First-principles data

Ga4P2AsSb (space group P2221), Sn substituting for As, 1 in 4 by MACE-MPA-0 (machine-learned potential) → substitution energy 1.15 eV
magnesium telluride (space group Cmc21) by r2SCAN → bulk modulus 38 GPa
Ga2Pt9Cr (space group P4/mmm), Si replacing Ga (SiGa), substitution level 1/8 by PBEsol → substitution energy 0.18 eV
Sr2Ba2Se3Te (space group I4/mmm) by HSE06 → calculated band gap 2.66 eV
(101) palladium monosulfide surface (space group P42/mmc), 9.1-Å-thick slab by PET-MAD-S 1.6 (machine-learned potential) → surface energy 0.87 J/m2
(010) La6NO5 surface (space group C2/m), 10.9-Å-thick slab by HSEsol → density of states within about 0.2 eV of the Fermi level 0.513 states/eV per atom
Zr3C2S (space group P63/mmc), neutral S-on-C antisite, 48-atom cell, from the pure elements by HSE06 (remark: doubtful: it includes the strain energy of another functional's geometry) → formation energy 0.00 eV
In2NiY (space group Cmcm) by HSE06 → volume 20.6 Å³/atom; vs expt.: volume 20.52 Å³/atom (diffraction)
InGa3P3Sb (space group Pmm2), Sn substituting for Sb, 1 in 4 by AK13 → calculated widest gap near the Fermi level 0.623 eV, calculated gap between filled and empty levels 0.000 eV
(001) In4Pd surface (space group P4/nbm), 17.4-Å-thick slab by PBEsol → work function 3.80 eV
CdAg2SiTe4 (space group I-42m) by MACE-MPA-0+D3(BJ) (machine-learned potential) → lowest optical phonon at the zone centre (negative if imaginary) 28.35 cm⁻¹
Mo2Ta3 (space group R-3m), vanadium replacing Ta (next to 7 Mo and 7 Ta), substitution level 1/21 by HSE06 → density of states within about 0.4 eV of the Fermi level 0.637 states/eV per atom
Zr3Hf5C8 (space group P3m1) by PBEsol → density of states within about 0.4 eV of the Fermi level 0.163 states/eV per atom
W2Ir3RhAl2 (space group I4mm) by PET-MAD-S 1.6 (machine-learned potential) → formation energy -0.63 eV/atom
Al3Ga2PAs4 (space group Imm2) by HSE06 → lattice constant a 3.991 Å, lattice constant b 3.991 Å, lattice constant c 28.16 Å, density 4.080 g/cm³, mean distance to the nearest neighbour 2.436 Å, shortest distance between two atoms 2.394 Å
InTa3, (110)-cut slab, thickness ~7 Å, Mg replacing the outermost In atoms by r2SCAN → density of states within about 0.2 eV of the Fermi level 0.993 states/eV per atom
Ga4In4As3Sb5 (space group P1), neutral Ga vacancy (VGa) (site 3 of 4), 32-atom cell, μ_i = μ_i(pure element) by MACE-MPA-0 (machine-learned potential) → formation energy 1.30 eV
Ag6LaBa2, (10-10)-cut slab, t_film ≈ 7 Å, surface ∥ parent {11-20}_hex, Au replacing the outermost Ag by HSE06 → work function 2.76 eV
MnAsSe4, sheet by PBEsol → density of states within about 0.4 eV of the Fermi level 0.350 states/eV per atom, spin polarisation near the Fermi level 1.23 %, largest spin moment on one atom 2.573 μB
VTiO4 (space group Pmma) by PBEsol → density of states within about 0.4 eV of the Fermi level 0.410 states/eV per atom, spin polarisation near the Fermi level 81.20 %, largest spin moment on one atom 0.820 μB
(010) AuPtCa2 surface (space group Amm2), 3.9-Å-thick slab by r2SCAN+D3(BJ)-ATM → surface energy 0.98 J/m2
AuNi4Ti (space group F-43m), neutral Ni vacancy (VNi), 24-atom cell, μ_i = μ_i(pure element) by r2SCAN → formation energy 1.34 eV
(100) Zn2Cd3Te5 surface (space group I-4m2), 4.5-Å-thick slab by r2SCAN → calculated smallest direct gap 2.410 eV; vs expt.: Zn0.40Cd0.60Te (alloy, F-43m): band gap 1.84 eV (film, 4.5 K, exciton photoluminescence plus binding energy)
Pt2PdSrO6 (space group Cmmm), neutral O vacancy (VO) (4-fold site), supercell size: 30 atoms by HSE06 → calculated widest gap near the Fermi level 0.647 eV, calculated gap between filled and empty levels 0.647 eV